DFT results

LaTaO₄ (P-4m2)
functional: DFT (LDA)
remark: without LO-TO splitting
highest phonon wavenumber at q = 0 (without LO–TO splitting): 667 cm^-1
observed: LaTaO4 (P21/c): highest zone-centre phonon 832 cm⁻¹ (polycrystal, 97.5% dense, infrared reflectivity fit)

MnCl₂ (C2/m), -3% (001) biaxial strain
functional: DFT (LDA)
remark: doubtful
direction-averaged hole mass mh (harmonic mean): 1.459 m₀

In₂GaAl₃S₉, ultrathin sheet
functional: PW91
remark: doubtful
conduction band minimum below the vacuum level: 5.24 eV

InAl₄P₃As₂ (R3m), +0.8% (0001) biaxial strain
functional: DFT-PBE
a-axis lattice constant: 4.052 Å
lattice parameter c: 49.05 Å
density ρ: 3.326 g/cm3
mean nearest-neighbor separation: 2.422 Å
shortest As–X distance (X in the first shell): 2.479 Å
d_max from As to its first coordination shell: 2.662 Å

BiMn₂ScO₆ (R3), -2.4% (0001) biaxial strain
functional: LDA+U
average volume per atom: 11.0 Å3/atom

V₅CN₄ (R-3m), -1% (11-20) biaxial strain
functional: PET-OMAD-S (machine-learned potential)
average volume per atom: 8.4 Å3/atom

V₂GeO (Cmmm)
functional: DFT-PBE
average volume per atom: 12.8 Å3/atom

HfTi₃NbN₅ (R3m), -1% (0001) biaxial strain
functional: DFT-PBE
computed bandgap: 0.00 eV

FeIn2S4 (Fd-3m), +3.6% uniaxial strain along [001]
functional: DFT-PBEsol
density ρ: 4.696 g/cm3
mean nearest-neighbor separation: 2.383 Å
shortest Fe–X distance (X in the first shell): 2.294 Å
d_max from Fe to its first coordination shell: 2.294 Å
mean transverse strain ε_trans: -1.210 %
observed: unstrained FeIn2S4 (spinel, Fd-3m): density 4.49 g/cm³ (298 K)

Mg₂CdZn₂Te₅ (Imm2)
functional: DFT-r2SCAN
average volume per atom: 31.9 Å3/atom

CoB (Cmcm), uniaxial strain ∥ [100]: +2.4%
functional: DFT-PBE
average volume per atom: 7.9 Å3/atom
observed: unstrained CoB (Pnma): volume 7.86 Å³/atom (diffraction)

wurtzite AlAs (P6₃mc)
functional: PBE+D3(BJ)
remark: without LO-TO splitting
highest phonon wavenumber at q = 0 (without LO–TO splitting): 364 cm^-1
observed: AlAs (zinc blende, F-43m): highest zone-centre phonon 363 cm⁻¹ (Raman)

CoMnNiO4 (Imma)
functional: DFT-r2SCAN
highest spin magnetic moment among all atomic sites: 3.080 μB

WS₂, ultrathin sheet
functional: Stillinger-Weber (force field)
in-plane ⟨Y2D⟩: 123.2 N/m

InGa₃Al₂P₂As₄ (P1), uniaxial strain ∥ [100]: -2%
functional: HSE06@PBE
computed direct band gap: 1.786 eV

HfTiO₄ (Cm)
functional: MACE-MPA-0 (machine-learned potential)
average volume per atom: 13.6 Å3/atom

Rh₃Si₂ (P-3m1), -3% (10-10) biaxial strain
functional: DFT-PBE
density of states within about 0.2 eV of the Fermi energy: 0.226 states/eV per atom

Mn₂Co₃Ni₃ (Pmm2)
functional: PET-OMat-S (machine-learned potential)
remark: without LO-TO splitting
highest phonon wavenumber at q = 0 (without LO–TO splitting): 284 cm^-1

TiTaCu₂ (Pmm2)
functional: SCAN
density of states within about 0.2 eV of the Fermi energy: 0.686 states/eV per atom
mean carrier speed at the Fermi energy: 3.602 10⁵ m/s

AgMn4O8 (R-3m)
functional: DFT-PBEsol
magnetic moment per atom: 0.85 μB per atom

TiV2Si2C5 (R3m)
functional: DFT-PBE
computed bandgap: 0.00 eV

CsCl-type CaHg (Pm-3m)
functional: DFT-PBEsol
a-axis lattice constant: 3.722 Å
density ρ: 7.749 g/cm3
mean nearest-neighbor separation: 3.224 Å
observed: a = 3.75 Å (cubic)

Hg₂SSe (P3m1), uniaxial strain ∥ [0001]: -1%
functional: DFT-PBEsol
energy difference ΔE with respect to the unstrained lattice: 0.547 meV/atom
σ (uniaxial, tension positive): -0.621 GPa

Cd5OSe4 (I4/mmm)
functional: MACE-MPA-0 (machine-learned potential)
remark: without LO-TO splitting
highest phonon wavenumber at q = 0 (without LO–TO splitting): 469 cm^-1

Nd₂Li₃Ag (R-3m)
functional: DFT-PBEsol
a-axis lattice constant: 5.556 Å
lattice parameter c: 14.88 Å
density ρ: 5.226 g/cm3
mean nearest-neighbor separation: 2.965 Å
shortest Ag–X distance (X in the first shell): 2.953 Å
d_max from Ag to its first coordination shell: 3.251 Å

WMoS2Te2 (P-6m2), -1.5% uniaxial strain along [1-100]
functional: DFT (LDA)
average volume per atom: 19.9 Å3/atom

wurtzite BeTe
functional: DFT-PBEsol
average volume per atom: 22.1 Å3/atom

wurtzite GaN (P63mc), -1.2% biaxial strain in the (11-20) plane
functional: PET-MAD-S 1.6+D3(BJ) (machine-learned potential)
average volume per atom: 11.1 Å3/atom
observed: unstrained GaN (P63mc): volume 11.52 Å³/atom (diffraction)

GaAl2Cl9 (P-3m1)
functional: DFT-PBE
remark: doubtful
density of states within about 0.4 eV of the Fermi energy: 0.084 states/eV per atom

RhCo₄ (R-3m), uniaxial strain ∥ [0001]: +1%
functional: DFT-PBEsol
a-axis lattice constant: 2.525 Å
lattice parameter c: 30.66 Å
density ρ: 9.963 g/cm3
mean nearest-neighbor separation: 2.457 Å
shortest Co–X distance (X in the first shell): 2.440 Å
d_max from Co to its first coordination shell: 2.601 Å

RuPtAgAl (F-43m)
functional: DFT-r2SCAN
E_f: -0.17 eV atom⁻¹

Mo₂SSe₂Te (P3m1), ordered, space group P3m1, 4% unlike pairs
functional: PBE0
computed bandgap: 1.36 eV